Rb6Cl2IBr3 (#5) / r²SCAN / average electron effective mass: 0.39 m₀
WCo5 (#189), with the lattice vectors of CuCo5 / HSE / net spin moment: 1.5 μB per atom
HfAg5 (#123) / r²SCAN / ρ: 11.05 g/cc / avg. NN distance rNN: 2.902 Å / mean separation ⟨d⟩ between hafnium and its 12 closest neighbors: 2.988 Å
MgCd3S4 (#156) / HISS / theoretical E_gap: 3.0 eV
MgS2O6 (#146) / r2SCAN+D3(BJ) (remark: without LO-TO splitting) / highest-frequency Γ mode without LO–TO splitting: 1233 1/cm
HgCd4Se4Te (#44) / LDA / lowest ω_opt(Γ) (< 0 if imaginary): 25.83 1/cm
Mg4Bi2AsPO12 (#38) / PBEsol+D3(BJ) / average electron effective mass: 0.75 m₀
VPtS2Se2 (#156) / r2SCAN+D3(BJ) / density of states within about 0.2 eV of the Fermi energy: 0.395 states/eV per atom / spin polarization near the Fermi level: 70.71 % / largest single-site spin moment (m_max): 1.385 Bohr magnetons
Mg4SeTe3 (#160), -2.4% (0001) biaxial strain / HSE / theoretical smallest valence-to-conduction band gap at the same k-point: 2.747 eV
IrWO4 (#109) / HISS / atomic volume: 11 Å³/atom
Fe8Co3Ni (#12) / GGA-PBEsol / density of states within about 0.4 eV of the Fermi energy: 0.850 states/eV per atom / spin polarization near the Fermi level: -43.24 % / polycrystalline shear modulus in the Voigt-Reuss-Hill approximation: 90.62 GPa / Young's modulus E in the Hill approximation: 238.1 GPa / maximum phonon frequency at Γ (simulation cell): 322.1 1/cm / largest single-site spin moment (m_max): 2.615 Bohr magnetons
Zn7S3Te4 (Imm2) / BLYP / theoretical E_gap: 0.8 eV
Sr3PbSe4 (#47) / GGA-PBEsol (remark: without LO-TO splitting) / highest-frequency Γ mode without LO–TO splitting: 156 1/cm
MgAuSn (#216), with the lattice vectors of MgCuSn / GGA-PBEsol / electron-phonon interaction constant lambda: 0.248 / electron mean free path (EMFP) at 300 K: 22.66 nm
Y3Ru2Cd (#123) / GGA-PBEsol (remark: doubtful) / phonon-limited basal-plane resistivity at 300 K: 15.24 μΩ-cm / electron-phonon interaction constant lambda: 0.367
WIn2SbO8 (#65) / SevenNet-0 (machine-learned potential) / atomic volume: 13 Å³/atom
YLuAgO2 (I4mm) / rVV10 / density of states within about 0.4 eV of the Fermi energy: 0.202 states/eV per atom
Ti5CuAl4 (#123) / PET-OMat-S (machine-learned potential) / lowest ω_opt(Γ) (< 0 if imaginary): 79.97 1/cm
NbVN (#129) / HSE / elastic stiffness coefficient c33: 481.0 GPa / elastic stiffness coefficient c44: 127.2 GPa / νH: 0.273 / longitudinal acoustic velocity (polycrystalline average): 8.161 km/s / S-wave velocity of the polycrystalline material: 4.563 km/s / Debye temperature from elastic wave velocities: 671.8 K
ZnAs (zinc monoarsenide) (#61) / revM11 / theoretical E_gap: 5.2 eV [experimental value: band gap 0.9 eV (diffuse reflectance)]
TiPt2Se6 (#164), at a pressure of 2 GPa / r2SCAN+D3(BJ) / density of states within about 0.2 eV of the Fermi energy: 0.222 states/eV per atom
L12 Au3Ni (#221) / r²SCAN (remark: without LO-TO splitting) / highest-frequency Γ mode without LO–TO splitting: 167 1/cm
AlN (aluminum nitride), -0.8% (11-20) biaxial strain / LDA / theoretical smallest valence-to-conduction band gap at the same k-point: 4.547 eV [experimental value: unstrained AlN (wurtzite, P63mc): band gap 6.2 eV (298 K)]
Y3Au2In (#123), +1% (100) biaxial strain / PET-OMat-S (machine-learned potential) / atomic volume: 25 Å³/atom